## TaAg in C2/m
PET-OMat-S (machine-learned potential) results
volume: 17.6 Å³/atom

## HfZrMoN2 in R3m
MS0 results
volume: 12.9 Å³/atom

## In3AlP3Sb in Pmm2, biaxially strained by +2% in the (100) plane
DFT (PBEsol) results
volume: 26.8 Å³/atom

## NaLuPoTe in R3m, superlattice period 1 + 1
PET-MAD-S 1.6 (machine-learned potential) results
volume: 31.2 Å³/atom

## Na2Cu2SSe in Amm2
MACE-MPA-0+D3(BJ) (machine-learned potential) results
volume: 21.4 Å³/atom

## AgSc3As2Se2 in P-4m2
DFT (r2SCAN) results
volume: 27.9 Å³/atom

## Ca2LaNbO6 in R3
mBEEF results
volume: 14.7 Å³/atom

## Pt2B in P63/mmc, biaxially strained by +1.5% in the (0001) plane
PET-OMat-S (machine-learned potential) results
volume: 13.2 Å³/atom

## InGa2AlP4 in P-42m
optB88-vdW results
volume: 22.3 Å³/atom

## CoW in Pm-3m
WC results
remark: not the ground state
volume: 13.2 Å³/atom

## Ga2AlSb3 in F222
PET-MAD-S 1.6 (machine-learned potential) results
volume: 23.4 Å³/atom

## Ta3Mo in Cmmm
EAM (force field) results
volume: 17.3 Å³/atom

## CaTa2O6 in P-31m
DFT (r2SCAN) results
volume: 13.4 Å³/atom
expt.: CaTa2O6 (Pnma): volume = 12.41 Å³/atom (diffraction)

## orthorhombic CrB
DFT (LDA) results
volume: 8.0 Å³/atom
expt.: volume = 8.55 Å³/atom (diffraction)

## Ra2TeF2 in I4/mmm
PET-MAD-S 1.6 (machine-learned potential) results
volume: 31.1 Å³/atom

## InGa3Sb4 in Pmm2
DFT (r2SCAN) results
volume: 30.3 Å³/atom

## baddeleyite-type TaNO
DFT (PBEsol) results
volume: 10.6 Å³/atom
expt.: volume = 10.76 Å³/atom (diffraction)

## BaSr2S3 in P-3m1
DFT (PBEsol) results
volume: 28.2 Å³/atom

## Ga5P3Sb2 in R3m, biaxially strained by +1% in the (11-20) plane
HISS results
volume: 23.5 Å³/atom

## SnSi4Ge3C2 in Imm2
DFT (PBEsol) results
volume: 17.1 Å³/atom

## InGa2As3 in I-4m2
SG4 results
volume: 24.3 Å³/atom

## AlSeCl7 in P1
rVV10 results
volume: 26.4 Å³/atom
expt.: volume = 28.02 Å³/atom (diffraction)

## VWTaRu in F-43m
MS2 results
volume: 14.8 Å³/atom

## In4HgSeTe2 in P2/m, at 2 GPa
DFT (PBEsol) results
volume: 26.2 Å³/atom

## FeCo in Amm2
HISS results
remark: doubtful: it relaxed to a cell whose proportions differ from the given one's by over 8%
volume: 12.9 Å³/atom
expt.: FeCo (Pm-3m): volume = 11.66 Å³/atom (diffraction)

## Bi2Si2O7 in C2/m, at 12 GPa
MACE-MPA-0 (machine-learned potential) results
volume: 12.5 Å³/atom

## Ta8Si3C in P-3m1
DFT (PBEsol) results
volume: 16.4 Å³/atom

## B1 PbTe
DFT (LDA) results
volume: 32.7 Å³/atom
expt.: volume = 33.73 Å³/atom (diffraction)

## SnHfSi2O8 in Cmm2
PET-OMAD-S (machine-learned potential) results
volume: 10.0 Å³/atom

## BaPdNiGa in R3m
DFT (PBEsol) results
volume: 21.7 Å³/atom

## VWCN in P3m1, -0.8% uniaxial strain parallel to [11-20]
PET-OMat-S (machine-learned potential) results
volume: 9.7 Å³/atom

## LaInO3 in P63/mmc
MACE-MPA-0 (machine-learned potential) results
volume: 16.1 Å³/atom
expt.: LaInO3 (Pnma): volume = 13.97 Å³/atom (295 K, diffraction)